First-principles data

Within PBEsol, monoclinic As₂FeAlO₆ [C2/m] is found to have an E_form of -1.37 eV per atom.
Mo4Se5S3 [Cm] was studied in PET-OMat-S (machine-learned potential) (remark: doubtful: it includes the strain energy of another functional's geometry), where its E_form equals -0.75 eV per atom.
trigonal InGa₃N₄ [P3m1] was studied in PBE, where its E_form equals -0.25 eV per atom.
rhombohedral Pb₂CGe [R3m] was studied in PBE, where its E_form equals 0.99 eV per atom.
Within revPBE, tetragonal Hf₂Si₂PCl [P4mm] is found to have an E_form of -0.74 eV per atom.
Within PBE, orthorhombic TiCoSi₄ [Amm2] (remark: doubtful: it includes the strain energy of another functional's geometry) is found to have an E_form of -0.26 eV per atom.
Experimentally, Ni3S4 (Fd-3m) has a formation enthalpy of -301.1 kJ/mol, or -0.4458 eV/atom (298.15 K, assessed value in thermochemical tables). polydymite (trinickel tetrasulfide) was studied in PBEsol, where its E_form equals -0.48 eV per atom.
trigonal WMoSTe₃ [P3m1] was studied in optB88-vdW, where its E_form equals -0.28 eV per atom.